Calculated properties

PBE predicts that the (0001) surface plane of beta-germanium(IV) nitride (4.7 Å film) has an electron affinity of 5.71 eV. MEAM (force field) predicts that the (11-20) surface plane of α-titanium (10.3 Å film) has a surface energy of 2.55 J/m². Measurements on Ti (P63/mmc) find a mean surface energy of 1.7 J/m². r²SCAN+D3(BJ) predicts that a nanosheet of δ-gallium(II) selenide (2 layers) has a hole mass (harmonic mean over directions) of 2.898 m_e. PBE+D3(BJ) predicts that a nanosheet of MoW2S3Se3 (Cm) (1 layer) (remark: doubtful) has an electron affinity of 3.57 eV. PBE+D3(BJ) predicts that Pb substituting for Cu in CuAlTe2 (R-3m) (1 in 7) (remark: doubtful) has a density of states within about 0.4 eV of the Fermi level of 0.324 states/eV per atom. HSE06@PBE gives Bi2Sb2Se3Te3 (Cm) a calculated smallest direct gap of 0.450 eV. PBEsol predicts that the (010) surface of MnFeB2 (Pmc21) (8.1 Å film) has a surface energy of 3.49 J/m². PBE gives the neutral O_i defect in AlInMgO4 (R3m) (28-atom cell, from the pure elements) (remark: doubtful: it includes the strain energy of another functional's geometry) a defect formation energy of 2.17 eV. PBEsol gives titania (P42/nmc) a lattice constant a of 3.366 Å, a lattice constant c of 5.120 Å, a density of 4.573 g/cm³, a mean distance to the nearest neighbour of 1.891 Å and a mean distance from Ti to its 4 nearest neighbours of 1.891 Å. In experiments on TiO2 (rutile, P42/mnm), the density is 4.25 g/cm³ (synthetic). r²SCAN+D3(BJ) gives a sheet of WMoS2Se2 (Cm) (2 layers) a mean electron mass of 0.42 electron masses. PBE predicts that the Pb_Ga defect (site 1 of 2) in GaIn2As3 (P3m1) (1 in 6) (remark: doubtful) has a substitution energy of 0.82 eV. PBE+D3(BJ) predicts that Bi2Ag2KCs3 (Pm) has a volume of 39.8 Å³ per atom. PBE predicts that Ba2Sb (I4/mmm) has a volume of 44.4 Å³ per atom. PBEsol gives CdMgTe2 (P3m1) a volume of 33.6 Å³ per atom. PBE0@PBE predicts that hafnium germanate (F222) has a calculated band gap of 5.12 eV. r²SCAN predicts that the (001) surface plane of clinopyroxene magnesium metagermanate (C2/c) (10.2 Å film) has a calculated band gap of 3.25 eV. When bulk MgGeO3 (Pbca) is measured, the optical gap is 5.68 eV (polycrystal, 295 K, diffuse reflectance).